Computed values

formula & space group & case & functional & remark & result & observed \\
\hline
GaIn$_{4}$N$_{5}$ & I$\bar{4}$m2 & - & r²SCAN & - & E$_{form}$ -0.16 eV atom⁻¹ & - \\
CdSbP & C2 & uniaxial ε_[100] = +1.5%, ε$_{⊥}$ = 0 & r²SCAN & - & frequency of the lowest Γ-point optical mode (negative values denote imaginary frequencies) 49.43 1/cm & - \\
InAl$_{2}$P$_{2}$Sb & Cm & - & r²SCAN & doubtful & m$_{e}$* 0.35 m0 & - \\
Hf$_{3}$AgAu$_{2}$Zn$_{6}$ & Immm & - & PET-OMat-S (machine-learned potential) & - & E$_{form}$ -0.17 eV atom⁻¹ & - \\
Mn2CoAl & F-43m & +3% shear strain between [110] and [001] & GGA-PBEsol & doubtful & net magnetization 0.50 μB per atom & unstrained Mn2CoAl (F-43m): saturation moment per atom = 0.5 μB (polycrystal, 5 K, SQUID magnetometry) \\
GdB$_{6}$ & Pm$\bar{3}$m & - & GGA-PBEsol & - & calculated E$_{gap}$ 0.00 eV & - \\
Mg$_{2}$CdPt$_{3}$Zn$_{2}$ & Immm & - & r²SCAN & - & calculated E$_{gap}$ 0.00 eV & - \\
Mg3La2Ag & Pmm2 & - & PET-OMAD-S (machine-learned potential) & - & average volume per atom 26.0 Å³ per atom & - \\